| Compound | Symmetry | Case | experimental value | Method | Remark | Result |
|---|---|---|---|---|---|---|
| strontiofluorite (SrF$_{2}$) | - | under biaxial strain of +1.5% in the (110) plane, other dimensions fixed | - | HSE06@PBE | - | calculated energy band gap 8.93 eV |
| hcp Mg | - | at p = 8 GPa | Mg (P63/mmc) at ambient pressure: volume = 23.79 Å³/atom (diffraction) | MEAM (force field) | - | V/N 19.9 A^3/atom |
| Fe$_{2}$ZrSi$_{2}$ | I4/mmm | - | - | DFT-PBEsol | - | K$_{0}$ 198 GPa |
| ZB GaAs | - | [110] axis strained uniaxially by -2.4% | - | GFN1-xTB (tight binding) | - | total energy per atom referenced to zero strain 3.506 meV per atom; σ (uniaxial, tension positive) -2.014 GPa |
| ordered ZnS$_{0.5}$Te$_{0.5}$ | P$\bar{4}$m2 | - | - | DFT-PBE | - | m$_{e}$* 0.13 m0 |
| pyrite-type OsS2 | Pa-3 | - | - | DFT-PBEsol | - | longitudinal sound velocity v$_{l}$ (polycrystalline) 6.619 km/s; polycrystalline transverse sound velocity 3.938 km/s; θ$_{D}$ from elastic constants 529.9 K |
| antifluorite Li2Te | Fm-3m | at 3 GPa | - | DFT-PBEsol | - | ν$_{H}$ 0.273; longitudinal sound velocity v$_{l}$ (polycrystalline) 4.146 km/s; polycrystalline transverse sound velocity 2.318 km/s; θ$_{D}$ from elastic constants 281.3 K |
| A15 Ta$_{3}$Sb | - | - | a = 5.259 Å (A15) | DFT-PBEsol | - | theoretical density 15.35 g cm⁻³; average distance from each atom to its closest neighbor 2.697 Å; cell parameter a 5.239 Å; average distance from the Ta site to its 14 nearest neighbors 3.044 Å |
| RhAl3 | Pm-3m | - | - | DFT-PBEsol | doubtful | average v$_{F}$ 5.983 10⁵ m/s |
| In$_{3}$P$_{2}$Sb | Imm2 | - | - | DFT-r2SCAN | - | m$_{e}$* 0.05 m0 |
| NiTi$_{2}$ | P$\bar{3}$m1 | - | NiTi2 (cubic, Fd-3m): formation enthalpy = -80.8 kJ/mol (298 K) | DFT-r2SCAN | - | E$_{f}$ -0.06 eV per atom |
| rock-salt NaBr | Fm-3m | +2% biaxial strain in the (111) plane | - | DFT-PBEsol | - | lowest optical-branch frequency at the BZ center (negative for an imaginary mode) 129.5 1/cm |